Q: What does r²SCAN-L give for carlinite (thallium(I) sulfide)?
A: The unit cell dimension a is 12.428 Å and the lattice parameter c is 19.120 Å.
In experiments on it, a = 12.2, c = 18.17 Å (distorted anti-CdI2 type, synthetic).

Q: What does revPBE+D3 give for MnP-type platinum silicide?
A: The unit cell dimension a is 5.541 Å, the lattice parameter b is 3.564 Å and the lattice parameter c is 5.899 Å.
In the lab, it shows a = 5.577, b = 3.587, c = 5.916 Å (diffraction, on the paper's own axes).

Task: estimate the HSE06 result for B20 PtAl [P213].
Answer: unit cell dimension a 4.870 Å
In the lab, it shows a = 4.866 Å (FeSi type).

Task: estimate the PBE+D3 result for Sr3Cr2O8 [R-3m].
Answer: unit cell dimension a 5.565 Å and lattice parameter c 20.195 Å
Experimentally, it has a = 5.562, c = 20.221 Å (trigonal R-3m, single crystal, earlier single-crystal diffraction).

Task: estimate the BEEF-vdW result for rock-salt CoO [Fm-3m].
Answer: unit cell dimension a 4.285 Å
In experiments on it, a = 4.261 Å.

Q: What does rev-vdW-DF2 give for Cs3Sb2I9 [P-3m1]?
A: The unit cell dimension a is 8.397 Å and the lattice parameter c is 10.382 Å.
In experiments on it, a = 8.435, c = 10.39 Å (diffraction).

Q: What does LAK give for PdCrO2 [R-3m]?
A: The unit cell dimension a is 2.986 Å and the lattice parameter c is 18.321 Å.
In experiments on it, a = 2.923, c = 18.093 Å (delafossite, 300 K, hexagonal setting, synchrotron X-ray powder diffraction).

Task: estimate the optB86b-vdW result for hexagonal Laves phase zirconium dialuminide.
Answer: unit cell dimension a 5.275 Å and lattice parameter c 8.734 Å
Experiment gives ZrAl2 (P63/mmc) a = 5.282, c = 8.748 Å (Zn2Mg type).